crystal	space group	case	method	remark	result	lab value
Cs2NaLuBr6	Fm-3m	on the lattice of Cs2NaLuCl6	RS-DDH	-	theoretical band-gap energy 6.69 eV	-
TiZrHfSe6	No. 149	at 1 GPa	r2SCAN+D3(BJ)	-	cell volume per atom 23.5 Å³/atom	-
PdSnTe2	R-3m	-	DFT (PBEsol)	-	E_form -0.28 eV per atom	-
CaBa2B2Se4O2	No. 2	-	DFT (PBEsol)	-	calculated density 4.543 g cm⁻³; avg. NN distance r_NN 1.917 Å; unit-cell edge length a 6.370 Å; lattice parameter b 6.406 Å; lattice constant c 6.655 Å; mean first-shell distance at the O site 1.322 Å	-
B2Al2NAs2P	No. 1	-	HISS	-	cell volume per atom 14.0 Å³/atom	-
Hg2Cd4Se2TeS3	No. 5	-	hybrid DFT (HSE06)	-	maximum zone-centre vibrational frequency of the computational cell 267.7 1/cm; alloy formation enthalpy from the Imm2 parent compounds Cd2HgSeTe2 and Cd2HgSeS2 18.94 meV per atom	-
BiCuSr	No. 109	-	DFT (r2SCAN)	-	unit-cell edge length a 4.594 Å; lattice constant c 15.94 Å; calculated density 7.111 g cm⁻³; avg. NN distance r_NN 2.937 Å	-
Ti2Si2O7	No. 12	-	DFT (r2SCAN)	doubtful: it relaxed to a cell whose proportions differ from the given one's by over 8%	net magnetic moment μ 0.18 μB/atom	-
Ru2LaSiGeN	No. 107	-	DFT (PBEsol)	doubtful: the cell and its end members may not have kept one structure	alloy formation enthalpy from the I4/mmm parent compounds LaRu2Si2N and LaRu2Ge2N -0.760 meV per atom	-
Cs2PbCl6 (cesium hexachloroplumbate(IV))	No. 164	-	PET-OMat-S (machine-learned potential)	-	lowest zone-centre optic mode frequency (negative when imaginary) 31.25 1/cm	-
HfY2Mg3	No. 123	-	hybrid DFT (HSE06)	-	E_form 0.00 eV per atom	-
Co2As2O7	C2/m	at 15 GPa	mBEEF	doubtful: the cell isn't fully relaxed	cell volume per atom 10.8 Å³/atom	Co2As2O7 (P-1) at ambient pressure: volume 11.81 Å³/atom (295 K, diffraction)